[optB88-vdW] Sr2HfNbS6 (P4/mmm, tetragonal): N(E) within ~0.2 eV of E_F = 0.235 states/eV per atom
[GGA-PBEsol] Ti2ZrRuN4 (P-6m2, hexagonal): N(E) within ~0.2 eV of E_F = 0.666 states/eV per atom
[GGA-PBEsol] Ni2O3 (Cmcm, orthorhombic): N(E) within ~0.2 eV of E_F = 0.492 states/eV per atom, spin polarisation of the electronic states near the Fermi level = -18.94 %, maximum spin magnetic moment on a single atom = 1.366 μB
[rMS-RPBEl] PdHCl6 (C2/m): N(E) within ~0.2 eV of E_F = 1.311 states/eV per atom
[M06-SX] Ni3CuInBi (P3m1, trigonal): N(E) within ~0.2 eV of E_F = 0.250 states/eV per atom
[GGA-PBEsol] BAl4N2P3 (I-4m2, tetragonal): N(E) within ~0.2 eV of E_F = 0.134 states/eV per atom
[HSE12s] GdYIn2Al4 (P4/mmm, tetragonal): N(E) within ~0.2 eV of E_F = 0.343 states/eV per atom, spin polarisation of the electronic states near the Fermi level = -5.99 %, Voigt–Reuss–Hill shear modulus = 53.33 GPa, modulus of elasticity (Hill average) = 127.7 GPa, elastic stiffness coefficient c11 = 139.4 GPa, elastic stiffness coefficient c12 = 35.51 GPa
[MS1] Ni3Fe (I4/mmm, tetragonal) (remark: doubtful: the average over energy may be far from the value at the Fermi level itself, and can even change the other way): N(E) within ~0.2 eV of E_F = 0.723 states/eV per atom
[rSCAN] ZnGeAs2 (R3m, rhombohedral): N(E) within ~0.2 eV of E_F = 0.129 states/eV per atom
[GGA-PBEsol] NpS (Fm-3m, cubic), +2.4% isotropic strain within the (001) plane: N(E) within ~0.2 eV of E_F = 3.160 states/eV per atom, avg. Fermi velocity v_F = 1.114 10⁵ m/s, spin polarisation of the electronic states near the Fermi level = 79.33 %, maximum spin magnetic moment on a single atom = 3.687 μB, mean in-plane stress σ_∥ (positive = tensile) = 6.533 GPa [experiment: unstrained NpS (Fm-3m): ordered moment = 0.7 μB (for Np)]
[GGA-PBEsol] Fe2Se3 (R-3, rhombohedral): N(E) within ~0.2 eV of E_F = 1.111 states/eV per atom, spin polarisation of the electronic states near the Fermi level = -26.23 %, maximum spin magnetic moment on a single atom = 1.537 μB, magnetocrystalline anisotropy energy (MAE, easy axis positive) = 0.041 meV per atom, magnetocrystalline anisotropy energy density (positive for an easy axis) = 0.407 MJ/m³, orbital magnetic moment of the most magnetic element = 0.064 μB
[BEEF-vdW] Ti3Cu2NiGa2Al (Amm2, orthorhombic): N(E) within ~0.2 eV of E_F = 0.649 states/eV per atom